First-principles data

compound; space group; system; theory; remark; result; observed
Ni; I4/mmm; -; vdW-DF-C09; -; "N(E) within ~0.4 eV of EF 1.584 states/eV per atom; spin polarisation near the Fermi level -66.53 %; max. atomic spin moment ms 0.632 μB"; Ni (Fm-3m): ordered moment = 0.6 μB (for Ni, reduced to saturation at 0 K)
LaYO3; No. 156; neutral O vacancy defect (12-fold site), 30-atom cell, from the pure elements; SevenNet-l3i5 (machine-learned potential); -; E_f 6.55 eV; -
VB; -; (110)-oriented slab, about 8 Å thick; DFT (LDA); -; N(E) within ~0.2 eV of EF 0.771 states/eV per atom; -
InGaO3; No. 155; -; DFT (LDA); -; formation energy -1.93 eV atom⁻¹; -
ZrSSe; No. 187; neutral Se vacancy defect, 24-atom cell, from the pure elements; PET-OMat-S (machine-learned potential); doubtful: it includes the strain energy of another functional's geometry; E_f 1.68 eV; -
ordered PbTe0.5S0.5; No. 123; -; rSCAN; -; bulk modulus B0 49 GPa; -
ordered TiSi0.5Ge0.5; No. 12; -; rSCAN; -; N(E) within ~0.4 eV of EF 0.568 states/eV per atom; -
MgHg2Zn3S6; Cm; neutral Zn interstitial, 24-atom cell, from the pure elements; PBE+D3(BJ); doubtful: it includes the strain energy of another functional's geometry; E_f 1.04 eV; -
SrAl4; No. 139; Sr-site La, 1 in 5; PW91; doubtful: it includes the strain energy of another functional's geometry; substitution energy E_sub -0.50 eV; -
alpha-Ga2O3; R-3c; (0001) surface, 4.5 Å film; DFT-PBE; -; computed Eg^dir 2.451 eV; bulk Ga2O3 (α (corundum), R-3c): smallest direct gap = 5.3 eV
alpha-Si3N4; -; N-site C (site 4 of 4), 1 in 16; SevenNet-l3i5+D3(BJ) (machine-learned potential); -; substitution energy E_sub 3.94 eV; -
TiAl3O6; No. 146; -; BLYP; -; magnetic moment 0.10 Bohr magnetons per atom; -
BeSe; No. 186; neutral native Be interstitial, under -3% of biaxial strain in the (0001) plane, 36-atom cell, Se-rich; DFT-r2SCAN; doubtful: it includes the strain energy of another functional's geometry; E_f 6.55 eV; -
vacancy-ordered double perovskite Cs2PbCl6; No. 225; (110) slab, 7.6 Å film; DFT-PBE; -; EA 5.62 eV; -
HfSiC2; No. 160; Hf-site Ta, 1 in 7; DFT-r2SCAN; -; "total spin magnetic moment of the cell 0.969 μB; max. atomic spin moment ms 0.106 μB"; -
CaPd2As2; I4/mmm; -; DFT-PBEsol; -; "cell parameter a 4.286 angstrom; c 10.14 angstrom; volumetric mass density 7.180 g/cc; average nearest-neighbour interatomic distance 2.640 angstrom; minimum nearest-neighbour distance 2.455 angstrom"; a = 4.299, c = 10.102 Å
BaBiO2Br; No. 107; (100) slab, 8.1 Å film; SCAN; -; IP 5.04 eV; -
HfTaO4; No. 166; (11-20) slab, 5.3 Å film; DFT-PBE; -; work function φ 3.09 eV; -
TiVCo2Si2; P21/m; (010) surface, 3.6 Å film; DFT-PBE; -; N(E) within ~0.2 eV of EF 1.010 states/eV per atom; -
Fe3MnPtNi; No. 99; (110) slab, 7.2 Å film; DFT-r2SCAN; -; "N(E) within ~0.2 eV of EF 0.742 states/eV per atom; spin polarisation near the Fermi level -45.00 %; max. atomic spin moment ms 3.846 μB"; -
ordered Hf0.5Ti0.5Se2; No. 7; (010) slab, 6.5 Å film; DFT-PBEsol; -; "average nearest-neighbour interatomic distance 2.453 angstrom; slab thickness between the outermost nuclei 5.948 angstrom; minimum nearest-neighbour distance 2.353 angstrom"; -
ZnGeBr6; No. 146; ultrathin sheet, 2 layers; PET-MAD-S 1.6+D3(BJ) (machine-learned potential); -; cleaving energy 0.22 J m-2; -
Al6P3As2Sb; No. 5; (100) slab, 6.0 Å film; DFT-PBEsol; -; IP 5.23 eV; -
ordered GeS0.5Se0.5; No. 11; ultrathin sheet, 4 layers; DFT-r2SCAN; doubtful; hole effective mass mh* harmonically averaged over directions 0.753 m0; -